When monoclinic hafnium disulfide [P2_1/c] is calculated with PET-OMAD-S (machine-learned potential), the G_H is 43.10 GPa, the VRH-averaged elastic modulus E is 106.8 GPa, the Poisson's ratio (Hill) is 0.238, the polycrystalline longitudinal elastic wave velocity v_l is 4.256 km s⁻¹, the aggregate shear-wave velocity V_S is 2.494 km s⁻¹ and the Debye temperature Θ_D from the average sound velocity is 306.5 K.
When PbF2 [Fm-3m] is calculated with PBEsol, the G_H is 24.08 GPa, the VRH-averaged elastic modulus E is 65.45 GPa, the C11 is 113.1 GPa, the C12 is 59.59 GPa, the C44 is 22.44 GPa and the Poisson's ratio (Hill) is 0.359. Measurements on it find a shear modulus of 22.43 GPa (fluorite, 298 K, Hill average of single-crystal elastic constants, resonance), a Young's modulus of 60.6 GPa (β), a C11 of 88.8 GPa (fluorite, single crystal), a C12 of 47.2 GPa (fluorite, single crystal), a C44 of 24.54 GPa (fluorite, single crystal) and a Poisson's ratio of 0.333 (fluorite, single crystal, 300 K, Hill average of single-crystal constants, ultrasonic pulse).
We ran PET-OMAD-S (machine-learned potential) on cubic dicalcium plumbide [Fm-3m] and found that its G_H is 13.54 GPa, its VRH-averaged elastic modulus E is 34.76 GPa, its C11 is 47.60 GPa, its C12 is 16.33 GPa, its C44 is 12.30 GPa and its Poisson's ratio (Hill) is 0.283.
We ran LDA on tetragonal Sn3Si5 [P-4m2] and found that its G_H is 42.91 GPa, its VRH-averaged elastic modulus E is 107.2 GPa, its C11 is 133.8 GPa, its C12 is 30.82 GPa, its C13 is 50.35 GPa and its C33 is 112.3 GPa.
We ran PET-OMAD-S (machine-learned potential) on MgAg2In [Fm-3m] and found that its G_H is 16.07 GPa, its VRH-averaged elastic modulus E is 45.03 GPa, its C11 is 77.52 GPa, its C12 is 74.55 GPa, its C44 is 46.70 GPa and its Poisson's ratio (Hill) is 0.401.
We ran PBEsol on rock-salt PbTe [Fm-3m] and found that its G_H is 27.37 GPa, its VRH-averaged elastic modulus E is 68.27 GPa, its Poisson's ratio (Hill) is 0.247, its polycrystalline longitudinal elastic wave velocity v_l is 3.131 km s⁻¹ and its aggregate shear-wave velocity V_S is 1.815 km s⁻¹. Experimentally, it has a shear modulus of 22 GPa (cubic, 293 K, polycrystal average from single-crystal data), a Young's modulus of 56 GPa (cubic, polycrystal, 293 K), a Poisson's ratio of 0.26, a longitudinal speed of sound of 2910 m/s (rock-salt, ultrasonic) and a transverse speed of sound of 1610 m/s (rock-salt, ultrasonic).
We ran SevenNet-l3i5+D3(BJ) (machine-learned potential) on tetragonal SrMgO2 [P4/mmm] and found that its G_H is 67.05 GPa, its VRH-averaged elastic modulus E is 167.3 GPa, its Poisson's ratio (Hill) is 0.247, its polycrystalline longitudinal elastic wave velocity v_l is 6.810 km s⁻¹, its aggregate shear-wave velocity V_S is 3.946 km s⁻¹ and its Debye temperature Θ_D from the average sound velocity is 542.6 K.
When D019 trititanium aluminide is calculated with PBEsol, the G_H is 60.14 GPa, the VRH-averaged elastic modulus E is 154.9 GPa, the C11 is 196.4 GPa, the C12 is 92.25 GPa, the C13 is 68.98 GPa and the C33 is 242.7 GPa. Experiment gives it a shear modulus of 59 GPa, a Young's modulus of 145 GPa (α2), a C11 of 176.2 GPa, a C12 of 87.8 GPa, a C13 of 62.6 GPa (single crystal, rectangular parallelepiped resonance) and a C33 of 225.1 GPa (single crystal, rectangular parallelepiped resonance).
We ran r2SCAN on tetragonal Ru2GeSi [P4/mmm] and found that its G_H is 100.5 GPa, its VRH-averaged elastic modulus E is 266.5 GPa, its C11 is 487.4 GPa, its C12 is 137.9 GPa, its C13 is 144.6 GPa and its C33 is 463.2 GPa.
When trigonal GaAlP2 [P3m1] is calculated with PBEsol, the G_H is 47.78 GPa, the VRH-averaged elastic modulus E is 120.8 GPa, the C11 is 155.8 GPa, the C12 is 57.07 GPa and the C13 is 41.12 GPa.
When bcc tungsten is calculated with PBE, the G_H is 144.6 GPa, the VRH-averaged elastic modulus E is 375.9 GPa, the C11 is 527.6 GPa, the C12 is 206.2 GPa, the C44 is 134.7 GPa and the max. Γ phonon freq. (computed cell) is 174.7 1/cm. In experiments on W (Im-3m), the shear modulus is 161 GPa (approximate value), the Young's modulus is 407 GPa (wire), the C11 is 501 GPa (bcc, single crystal, 298 K), the C12 is 198 GPa (bcc) and the C44 is 151 GPa (bcc, single crystal, 298 K).
We ran PET-OMAD-S (machine-learned potential) on fergusonite lanthanum niobate (pressurized to 8 GPa) and found that its G_H is 39.80 GPa, its VRH-averaged elastic modulus E is 110.1 GPa, its Poisson's ratio (Hill) is 0.384, its polycrystalline longitudinal elastic wave velocity v_l is 5.792 km s⁻¹, its aggregate shear-wave velocity V_S is 2.517 km s⁻¹ and its Debye temperature Θ_D from the average sound velocity is 359.7 K.